Calculated properties

According to LDA, ordered Al1.5Ga0.5S2Te (space group #8) (remark: doubtful: it includes the strain energy of another functional's geometry) has an energy of formation of -0.78 eV/atom.
According to r²SCAN+D3(BJ), C12H32N2S9 (space group C2) has a calculated smallest direct gap of 2.355 eV.
At the optPBE-vdW level, ordered CuTe0.5S0.5 (space group #36) shows an energy of formation of -0.08 eV/atom.
According to PBEsol, AuMnS2 (space group #13) has a mean distance from the Mn site to its 6 nearest neighbours of 2.285 Å.
At the PBEsol level, Mg2Y3 (space group P4/mmm) (at 4.5 GPa) shows a volume of 25.1 Å³/atom.
At the PET-OMat-S+D3(BJ) (machine-learned potential) level, SbSe2 (space group #12) shows a volume of 27.3 Å³/atom.
According to TM, LiMgRh8Zn2Ga4 (space group #139) has a density of states within about 0.4 eV of the Fermi level of 0.398 states/eV per atom.
At the PBEsol level, CrPt4CoP (space group P4/mmm) (on the lattice of CrPt4PdP) shows a net moment of 0.58 μB/atom.
At the LDA+U level, MnC2N2S2 (space group #12) (magnetic ordering: UUD) shows a largest spin moment on one atom of 4.483 μB and an energy relative to the parallel start of -28.89 meV per Mn atom. When MnC2N2S2 (C2/m) is measured, the ordered moment is 4.02 μB (for Mn, 1.5 K, neutron powder diffraction).
At the r²SCAN+D3(BJ) level, C22H8S6 (space group P-1) (at 0.5 GPa) shows a lattice constant a of 3.799 Å, a lattice constant b of 13.97 Å, a lattice constant c of 16.46 Å, a density of 1.860 g/cm³, a mean distance to the nearest neighbour of 1.312 Å and a shortest distance from H to its first shell of neighbours of 1.080 Å. When C22H8S6 (P-1) is measured, a = 3.894, b = 14.334, c = 16.551 Å (single crystal, 298 K, single-crystal X-ray diffraction, on the paper's own axes).
According to SevenNet-l3i5 (machine-learned potential), IrNi11 (space group #189) has a shear modulus (Hill average) of 81.19 GPa, a Young's modulus (Hill average) of 218.6 GPa, an elastic constant C11 of 356.2 GPa, an elastic constant C12 of 198.1 GPa, an elastic constant C13 of 156.1 GPa and an elastic constant C33 of 403.1 GPa.
At the PBEsol+SOC level, UCo2Ge2 (space group I4/mmm) (+0.8% biaxial strain in the (001) plane) (remark: doubtful: the cells may be in different spin or electronic states, so their differences needn't come from the stated change) shows a density of states within about 0.2 eV of the Fermi level of 2.092 states/eV per atom, a largest spin moment on one atom of 1.226 μB and a largest orbital moment on one atom, in size of 2.024 μB.
At the HSE06 level, double perovskite barium nickel tungstate shows a net moment of 0.20 μB/atom.
At the PBEsol level, lead hafnate (PbHfO3) (space group #38) (same cell size and shape as PbTiO3) shows a hole mass (harmonic mean over directions) of 0.430 m_e.
At the MACE-MPA-0 (machine-learned potential) level, Hg4PbSe2Te3 (space group #160) shows a volume of 36.8 Å³/atom.
According to SOGGA11, YSc2GaN4 (space group Cm) has a mean electron mass of 0.33 m_e.